DFT results

CsRbCdSnCl6 (R3) by r²SCAN -> V/N 31.1 Å³ per atom
KBiO2 (C2/c, monoclinic) by r2SCAN+D3(BJ) -> V/N 18.5 Å³ per atom [lab value: volume = 18.92 Å³/atom (diffraction)]
Ta2NbRu6Pt3 (C2/m, monoclinic) by HSEsol -> V/N 14.3 Å³ per atom
LaCu2Zn2 (I4/mmm, tetragonal), +2% biaxial strain in the (110) plane by r2SCAN+D3(BJ) -> V/N 17.8 Å³ per atom
Cs2ZnCl5 (P4/mmm, tetragonal) by SevenNet-l3i5 (machine-learned potential) -> V/N 35.4 Å³ per atom
InGaAl2Sb3As (Cm, monoclinic) by HSE06 -> V/N 23.3 Å³ per atom
tetradymite (Bi2Te2S) (R-3m), -2% uniaxial strain along [11-20] by LDA -> V/N 30.0 Å³ per atom [lab value: unstrained Bi2Te2S (R-3m): volume = 32.48 Å³/atom (diffraction)]
K3La3S3Te2Se (Cm) by r²SCAN -> V/N 32.9 Å³ per atom
WIr2Ni (P4/mmm, tetragonal) by HSE06 -> V/N 13.6 Å³ per atom
L21 TiCu2Al, -3% uniaxial strain along [110] by AM05 -> V/N 13.1 Å³ per atom [lab value: unstrained TiCu2Al (Fm-3m): volume = 13.66 Å³/atom (diffraction)]
LaYPtPd (F-43m, cubic) by PET-OMat-S (machine-learned potential) -> V/N 23.3 Å³ per atom
Ba4SiGe3O12 (P1, triclinic) by r²SCAN -> V/N 16.8 Å³ per atom
La4P3Se (I4/mmm, tetragonal) by LAK -> V/N 28.9 Å³ per atom
AgPN2 (I-42d) by PET-OMat-S (machine-learned potential) -> V/N 11.3 Å³ per atom
Y5Si2O12 (C2/m) by GGA-PBEsol -> V/N 12.0 Å³ per atom
Ge4SSeTe2 (R3m, rhombohedral) by GGA-PBEsol -> V/N 23.3 Å³ per atom
TaOsRh2 (C2/m, monoclinic) by r²SCAN -> V/N 14.6 Å³ per atom
SiH3Br (Pmn21, orthorhombic) by rVV10 -> V/N 17.4 Å³ per atom
Cu3RhAl4 (Cmmm, orthorhombic) by r²SCAN -> V/N 13.0 Å³ per atom
ZrSn2S3Se3 (P3m1, trigonal), -1% biaxial strain in the (0001) plane by PET-OMat-S+D3(BJ) (machine-learned potential) -> V/N 23.7 Å³ per atom
tetragonal AgGaS2, +2.4% uniaxial strain along [110] by AM05 -> V/N 21.2 Å³ per atom [lab value: unstrained AgGaS2 (I-42d): volume = 21.15 Å³/atom (diffraction)]
KNa2Au3SbAs (R3m) by N12-SX -> V/N 25.6 Å³ per atom
Cu3Au-type Pd3Sn by GGA-PBEsol -> V/N 15.7 Å³ per atom [lab value: volume = 15.71 Å³/atom (diffraction)]
KCP (Cc, monoclinic) by HSE06 -> V/N 32.0 Å³ per atom